zinc-blende hafnium monocarbide, neutral copper at an interstitial site, 32-atom cell by PBE → calculated largest gap near EF 0.354 eV, calculated energy separation between the highest filled and lowest empty states 0.000 eV
tetragonal Cl6Cs2LiSb (space group P4/mmm) by HSE06@PBE → calculated bandgap 1.63 eV
trigonal ordered Ga0.5Al0.5Se0.75S0.25 (space group P3m1) by HSE06 → calculated largest gap near EF 1.749 eV, calculated energy separation between the highest filled and lowest empty states 1.749 eV
rock-salt AgCl (space group Fm-3m), (001) surface, 5.4 Å film by PW91 → CBM depth below vacuum 4.33 eV; vs experiment: AgCl (Fm-3m): electron affinity = 3 eV
ruthenium metal (Ru), (0001)-cut slab, about 11 Å thick, with Mo for the outermost Ru by optB88-vdW → D(E) averaged from about 0.2 eV below to about 0.2 eV above EF 1.134 states/eV per atom
Pd4GeSi (space group P-6), neutral Si vacancy (site 1 of 2), 36-atom cell by PBEsol → average outward displacement of the defect's nearest neighbors 0.034 Å, largest displacement magnitude among host-lattice atoms 0.179 Å
Au3In2Sb (space group C2/m) by PBEsol → volume per atom 21.0 Å3/atom
cubic Ni4ZnZr (space group F-43m) by PBEsol → unit-cell parameter a 6.685 Å; vs experiment: a = 6.792 Å (powder, X-ray diffraction)